Crystal & Space group & experiment & Functional & Result \\
\hline
corundum-type Ti2O3 & R-3c & formation enthalpy = -1520.9 kJ/mol (β, 298 K) & LDA & energy of formation -3.29 eV per atom \\
zinc blende BP & - & shear modulus = 136 GPa, Young's modulus = 362 GPa (polycrystal, nanoindentation), Poisson's ratio = 0.19, C11 = 354 GPa (single crystal, picosecond interferometry at room temperature), C12 = 100 GPa (293 K) & rev-vdW-DF2 & isotropic shear modulus 162 GPa; isotropic Young's modulus 365 GPa; isotropic Poisson's ratio 0.128; elastic constant C11 340 GPa; elastic constant C12 75.5 GPa; elastic constant C13 75.5 GPa \\
Ca3Fe2Si3O12 & Ia-3d & bulk modulus = 159 GPa (garnet, 300 K, natural sample, K' fixed at 4, high-pressure compression) & AM05 & bulk modulus 141 GPa \\
L10 PtFe & - & net moment = 1.7 μB/atom & BLYP & net moment 1.66 μB per atom \\